Simulation summary

formula & symmetry & system & functional & remark & average volume per atom [Å3/atom] & observed \\
\hline
ScSbO4 & Cmmm & - & MACE-MPA-0 (machine-learned potential) & - & 12.3 & - \\
ordered In₀.₂₅Al₀.₂₅Ga₀.₅Sb & Amm2 & - & r2SCAN & - & 30.5 & - \\
ZrMoC₂ & R3m & - & CHGNet 0.3.0 (machine-learned potential) & - & 14.6 & - \\
La₂Si₂O₇ & C2/m & - & vdW-DF3-opt2 & - & 14.7 & La2Si2O7 (P-1): volume 13.17 Å³/atom (diffraction) \\
SnGeSi4 & I-4m2 & -1.5% biaxial strain in the (001) plane & PET-OMat-S (machine-learned potential) & - & 22.8 & - \\
ordered Mg₀.₂₅Cd₀.₇₅Se₀.₇₅Te₀.₂₅ & P3m1 & - & MACE-MPA-0 (machine-learned potential) & - & 31.1 & - \\
ReOs & Pmma & - & LDA & - & 13.9 & - \\
La4Ag3Zn & P4/mmm & at 8 GPa & r2SCAN & - & 24.3 & - \\
Nb3Mo & Immm & - & HSE03 & - & 17.2 & - \\
Y₃Te₂Se & P3̄m1 & - & PBEsol & - & 26.4 & - \\
Ba₂CrNbS₅O & I4mm & - & r2SCAN & not the ground state & 21.1 & - \\
ordered Hf₀.₅Zr₀.₅TaSi & Cm & - & HSE06 & - & 17.3 & - \\